Simulation summary

Within LAK, SiGe (space group I-4m2, tetragonal) is found to have a calculated bandgap of 0.00 eV. In the lab, Si0.5Ge0.5 (alloy, amorphous) shows an optical gap of 1.45 eV (film, hydrogenated a-Si,Ge:H, about 50 at.% Ge, glow discharge, Tauc plot).

Ge2SiN4 (space group Imma, orthorhombic) was studied in HSE06@PBE, where its calculated bandgap equals 3.45 eV.

Within PBE+SOC, Pd6GeSi2 (space group P-6, hexagonal) (+2% uniaxial strain along [0001]) is found to have a calculated bandgap of 0.00 eV.

Within GLLB-SC, orthorhombic tridymite (silicon dioxide) (space group C222_1, orthorhombic) (-2% biaxial strain in the (001) plane) is found to have a calculated bandgap of 9.92 eV. When unstrained SiO2 (phase not stated) is measured, the band gap is 9.0 eV (300 K).

Ba2BiSbO6 (space group Fm-3m) was studied in HSE06@PBE, where its calculated bandgap equals 2.70 eV.

barium strontium tin oxide (BaSr2Sn3O6) (space group C2, monoclinic) (-1.2% biaxial strain in the (001) plane) was studied in HSE03, where its calculated bandgap equals 0.56 eV.

hafnium platinum germanide (HfPtGe2) (space group Pmn2_1, orthorhombic) (+2% biaxial strain in the (001) plane) was studied in PBE, where its calculated bandgap equals 0.00 eV.

In4PAs2Sb (space group R3m, rhombohedral) was studied in HSEsol, where its calculated bandgap equals 0.00 eV.

barium zirconium titanium oxide (Ba2ZrTiO6) (space group Pmm2, orthorhombic) was studied in PBEsol, where its calculated bandgap equals 2.28 eV. Measurements on Ba2ZrTiO6 (alloy, Pm-3m) find a band gap of 3.3 eV (diffuse reflectance).

Within HSE06@PBE, lithium silver fluoride (Li2AgF3) (space group P-3m1, trigonal) is found to have a calculated bandgap of 3.74 eV.

BaSrZr2O6 (space group P4/mmm) (at 6 GPa) was studied in r2SCAN, where its calculated bandgap equals 3.87 eV.

Cd4Te3Se (space group P-43m, cubic) (+3% biaxial strain in the (111) plane, other dimensions held) was studied in LDA, where its calculated bandgap equals 0.26 eV.